Formula; Symmetry; Theory; Calculated band gap [eV]; measured
CdCl2-type NiCl2; R-3m; HSE06; 4.23; band gap = 4.7 eV (single crystal, 100 K, photoconductivity)
tetragonal strontium molybdate; -; DD-RSH-CAM with spin-orbit coupling; 7.01; -
Ag8AlRh7S16; C2/m; r2SCANh; 1.78; -
ScGaB2O6; R-3, rhombohedral; HSE06; 6.56; -
Y3AlO6; Cmc21; r2SCAN+rVV10; 5.06; -
Ga4SrO7; C2/c, monoclinic; HSE06; 4.34; -
kutnahorite (CaMnC2O6); -; HSE06; 5.52; -
MgPd6Pb; P4/mmm; r²SCAN; 0.00; -
Th4PtTe4; P4/mcc, tetragonal; HSE06; 0.00; -
V4CaO6; Cmcm, orthorhombic; HSE06; 0.41; -
RbUO3Br; P21/m; HSE06; 3.52; -
Ga2La4O9 cuspidine; -; G0W0 with spin-orbit coupling; 5.80; -
ordered Mg0.25Cd0.25Zn0.5S; I-4, tetragonal; HSE06; 3.27; -
AuPd2H2; I4/mmm, tetragonal; r²SCAN; 0.00; -
Ga12In8YLa11O48; F222, orthorhombic; r2SCANh; 4.39; -
CuYOSe; P4/nmm, tetragonal; DD-r2SCANH with spin-orbit coupling; 2.67; optical gap = 2.58 eV (polycrystal, bulk)